Simulation summary

When KAlSeTe (space group I2_12_12_1, #24) ([010] axis strained uniaxially by +2.4%) is calculated with DFT (PBEsol), the average volume per atom is 32.0 Å^3/atom.
We ran PET-OMAD-S (machine-learned potential) on CuCd2GaS4 (copper cadmium gallium sulfide) (space group I-4, #82) and found that its lowest optical-branch frequency at the BZ center (negative for an imaginary mode) is 61.01 1/cm.
When the Ni-Cu-In compound Ni2CuIn (space group P4/mmm, #123) is calculated with MACE-MPA-0 (machine-learned potential), the modulus of rigidity (Hill average) is 59.89 GPa, the Young's modulus (Voigt–Reuss–Hill average) is 157.0 GPa, the C11 is 199.2 GPa, the C12 is 94.43 GPa, the C13 is 123.2 GPa and the C33 is 166.8 GPa.
When Rb2CaCdF6 (rubidium calcium cadmium fluoride) (space group Fm-3m, #225) is calculated with DFT (PBEsol), the bulk modulus K is 57 GPa.
We ran DD-RSH-CAM on zinc-blende indium phosphide (space group F-43m, #216) and found that its calculated direct band gap is 1.191 eV. In experiments on it, the band gap is 1.34 eV (zincblende, 300 K).
When Tl6WO12 (space group R-3) is calculated with DFT (PBEsol), the calculated band gap Eg is 0.21 eV.
We ran r²SCAN+D3(BJ) on ZrTiSnS6 (space group P3m1) and found that its average volume per atom is 21.6 Å^3/atom.
When CaYAsS (space group R3m) is calculated with LMBJ, the hole effective mass mh* harmonically averaged over directions is 0.476 mₑ.
We ran DFT (PBEsol) on Cd2Zn5S4Se3 (space group R3m, #160) and found that its average volume per atom is 22.0 Å^3/atom.
When Sn5Ge4Si (space group I-4) is calculated with MACE-MPA-0 (machine-learned potential), the modulus of rigidity (Hill average) is 20.87 GPa, the Young's modulus (Voigt–Reuss–Hill average) is 55.70 GPa, the C11 is 80.11 GPa, the C12 is 42.34 GPa, the C13 is 46.38 GPa and the C33 is 75.24 GPa.
When BaCu2Si2N (space group I4/mmm) is calculated with DFT (r2SCAN) (remark: without LO-TO splitting), the highest-frequency Γ mode without LO–TO splitting is 939 1/cm.
We ran DFT (PBEsol) on the Fe-Pt-Ni compound FePt2Ni (space group P4/mmm, #123) (remark: without LO-TO splitting) and found that its highest-frequency Γ mode without LO–TO splitting is 235 1/cm.
We ran hybrid DFT (HSE06) on CaLaZn2As2 (calcium lanthanum zinc arsenide) (space group P-3m1, #164) (remark: doubtful: it includes the strain energy of another functional's geometry) and found that its ΔHf is -0.84 eV atom⁻¹.
We ran DFT (PBEsol) on In2Ga3P4Sb (space group R3m) (remark: without LO-TO splitting) and found that its highest-frequency Γ mode without LO–TO splitting is 360 1/cm.
When AgBSe2 (space group I-42d, #122) is calculated with DFT (r2SCAN), the electron effective mass m* is 0.22 mₑ.
When SiC3N4 (space group Pm, #6) is calculated with DFT (r2SCAN), the average volume per atom is 7.4 Å^3/atom.
We ran DFT (PBEsol) on V2IrC (vanadium iridium carbide) (space group R-3m, #166) and found that its Debye temperature (elastic) is 534.5 K.
We ran PET-MAD-S 1.6+D3(BJ) (machine-learned potential) on ordered In0.25Ga0.75Se0.875S0.125 (space group P3m1, #156) and found that its modulus of rigidity (Hill average) is 19.48 GPa, its Young's modulus (Voigt–Reuss–Hill average) is 49.02 GPa, its C11 is 91.65 GPa, its C12 is 26.23 GPa, its C13 is 11.00 GPa and its C33 is 46.31 GPa.
We ran hybrid DFT (HSE06) on Ga2S2Se (space group Cc, #9) and found that its lattice parameter along the a axis is 11.45 Å, its lattice parameter b is 6.683 Å, its cell length c is 7.227 Å, its volumetric mass density is 3.968 g cm⁻³, its angle β between the conventional lattice vectors a and c is 121.2 degrees and its maximum first-shell bond length around gallium is 2.457 Å.
When Hf3Si4C7 (space group R3m, #160) is calculated with DFT (r2SCAN) (remark: doubtful), the hole effective mass mh* harmonically averaged over directions is 2.426 mₑ.
We ran PET-MAD-S 1.6 (machine-learned potential) on Ag2ZnSiO4 (space group Pc) and found that its average volume per atom is 13.0 Å^3/atom. In experiments on it, the volume is 12.98 Å³/atom (diffraction).
When InSiTe3 (space group P-31m, #162) (biaxially strained by +2.4% in the (0001) plane) is calculated with r²SCAN+D3(BJ), the strain energy Es is 10.95 meV/atom and the mean biaxial stress (tension positive) is 2.239 GPa.
When CsI2 (cesium iodide) (space group C2/m, #12) (biaxially strained by -2% in the (100) plane) is calculated with DFT (PBEsol), the strain energy Es is 1.974 meV/atom and the mean biaxial stress (tension positive) is -0.314 GPa.
We ran optB88-vdW on the Co-Pt-Cu compound Co2Pt3Cu (space group P4/mmm, #123) and found that its magnetic moment per atom is 0.78 μB/atom.